First-principles data

MACE-MPA-0 (machine-learned potential) run on cubic LiZnP (space group F-43m), keeping the LiZnAs lattice finished: bulk modulus K = 38 GPa
DFT (r2SCAN) run on wurtzite GaSb (space group P63mc), -2.4% uniaxial strain along [11-20] finished: V/N = 28.4 Å³ per atom
DFT (PBEsol) run on NiAs-type NiTe (remark: without LO-TO splitting) finished: ω_max(Γ) = 214 1/cm
rSCAN run on TiGeSi2O8 (space group Immm), -1% biaxial strain in the (100) plane finished: directionally averaged hole effective mass (harmonic mean) = 1.409 mₑ, ΔE vs. the undeformed cell = 2.695 meV per atom
SevenNet-0 (machine-learned potential) run on monoclinic HfO₂ (space group C2/m) finished: V/N = 14.7 Å³ per atom [experiment: HfO2 (P21/c): volume 11.53 Å³/atom (diffraction)]
MS2 run on trigonal In₂BSb₃ (space group P-3m1) finished: calculated band gap = 0.00 eV
DFT (PBEsol) run on tetragonal Hf₂Ag (space group I4/mmm), at a pressure of 6 GPa (remark: without LO-TO splitting) finished: ω_max(Γ) = 171 1/cm
GW (G0W0@PBE) run on tetragonal MgScTe₂I (space group I-4m2) finished: calculated E_g^dir = 2.021 eV
PET-OMAD-S+D3(BJ) (machine-learned potential) run on monoclinic AgInCl₄ (space group C2/m) finished: minimum optical phonon frequency ω_min at the Γ point (imaginary modes negative) = 36.80 1/cm
DFT-LDA run on Ru2Al3 (space group I4/mmm) (remark: doubtful: it includes the strain energy of another functional's geometry) finished: enthalpy of formation = -0.65 eV per atom
DFT (PBEsol) run on Sb₂SeTe₂, 2D slab, strained +3% along both in-plane axes (remark: doubtful) finished: EA = 5.11 eV
DFT (PBEsol) run on orthorhombic TiSi (space group Cmmm), biaxial ε_∥ = +0.5%, (010) plane (remark: without LO-TO splitting) finished: ω_max(Γ) = 360 1/cm